PbCdSTe (space group P4/mmm), at 2 GPa
functional: rSCAN
volume: 27 Å³ per atom

orthorhombic GaIn3 (space group No. 65), -1.5% equibiaxial strain in (100)
functional: r²SCAN
volume: 24 Å³ per atom

tetragonal CZTS (space group No. 82), -1.6% equibiaxial strain in (001)
functional: r²SCAN
volume: 20 Å³ per atom
experiment: unstrained Cu2ZnSnS4 (I-4): volume = 20.02 Å³/atom (293 K, diffraction)

t-tellurium
functional: PBE+D3(BJ)
volume: 32 Å³ per atom
experiment: volume = 33.99 Å³/atom (diffraction)

Bi4Se3Te3 (space group Cm)
functional: PBE+D3(BJ)
volume: 30 Å³ per atom

gamma-magnesium orthogermanate
functional: PET-MAD-S 1.6+D3(BJ) (machine-learned potential)
volume: 10 Å³ per atom
experiment: volume = 10.01 Å³/atom (diffraction)

tetragonal Cd2SSe (space group No. 123), under an applied pressure of 6 GPa
functional: GGA-PBE
volume: 21 Å³ per atom

tetragonal divanadium hydride (space group No. 141), -1% equibiaxial strain in (100)
functional: GGA-PBE
volume: 10 Å³ per atom

stannite-type copper zinc germanium selenide, under an applied pressure of 4 GPa
functional: GGA-PBEsol
volume: 20 Å³ per atom
experiment: Cu2ZnGeSe4 (I-42m) at ambient pressure: volume = 21.73 Å³/atom (diffraction)

Pt (space group Fm-3m), +2.4% biaxial strain in the (111) plane
functional: BLYP
volume: 17 Å³ per atom
experiment: unstrained Pt (Fm-3m): volume = 15.08 Å³/atom (diffraction)

tetragonal PdBaO2 (space group No. 123)
functional: GGA-PBEsol
volume: 16 Å³ per atom

spinel magnesium cobaltite, I41/amd starting geometry
functional: MACE-MPA-0 (machine-learned potential)
volume: 10 Å³ per atom